Simulation summary

1. Zr6FeSb (space group Fm-3m): PBE formation energy -0.18 eV per atom
2. ZnTe (space group F-43m): r2SCAN+rVV10 bulk modulus 52 GPa; vs expt.: bulk modulus = 51 GPa
3. LaIrC2 (space group P41): r2SCAN density 9.68 g/cm³, cohesive energy 6.99 eV/atom, states at Fermi level 0.15 per eV per atom
4. monoclinic KBiFe2O5: r2SCAN+U density 5.38 g/cm³, energy above competing phases -14 meV/atom